Computed values

* Pt4S5Te2Se, sheet, on the lattice of Sn4S5Te2Se: PBE nearest-neighbor distance averaged over all atoms 2.482 Å, geometric thickness (center to center of the outermost atoms) 2.866 Å, ⟨d_NN⟩ (Pt site, 6-fold coordination) 2.524 Å
* Ga3As2Sb (P3m1): r2SCAN formation energy from the elements -0.35 eV/atom
* RuCuAl₄ (P4/nmm), (001) plane strained biaxially by +1%: PBE ε_zz (z normal to the (001) plane) -0.970 %
* BaBrI (F-43m): SCAN calculated lowest direct bandgap 4.500 eV [observed: BaBrI (Pnma): optical gap = 5.35 eV (exciton peak in VUV luminescence excitation spectrum)]
* PtPdSi₂ (Pmc2₁), (010) plane strained biaxially by +3.6%: MACE-MPA-0 (machine-learned potential) mean atomic volume 15.5 A^3/atom
* B2 cesium chloride, (001) plane strained biaxially by +1.5%: revPBE mean atomic volume 38.7 A^3/atom [observed: unstrained CsCl (Pm-3m): volume = 34.84 Å³/atom (diffraction)]
* ZrNCl (zirconium nitride chloride), two-dimensional crystal, uniaxially strained in-plane by -1.5%, normal to a shortest lattice vector: LDA strain energy 1.747 meV per atom, uniaxial stress (tension positive) -2.042 N/m
* HfSiC₂ (P3m1): MACE-MPA-0 (machine-learned potential) (remark: doubtful: it relaxed to a cell whose proportions differ from the given one's by over 8%) softest optical mode frequency at q = 0 (negative if unstable) 162.8 cm-1
* GaS, sheet, +4.8% biaxial strain in its plane: LDA electron affinity χ 4.33 eV
* orthorhombic silicon diselenide (Ibam): PBE0 calculated E_g 3.17 eV [observed: SiSe2 (phase not stated): band gap = 2.4 eV]
* Sb₂Te₃ (antimony(III) telluride) (R-3m): PBE+D3 mean atomic volume 32.8 A^3/atom [observed: volume = 31.24 Å³/atom (diffraction)]
* CdSbSnBr (Pmmn), uniaxial [010] strain of -0.75%: SevenNet-l3i5 (machine-learned potential) strain energy 0.121 meV per atom, uniaxial stress (tension positive) -0.176 GPa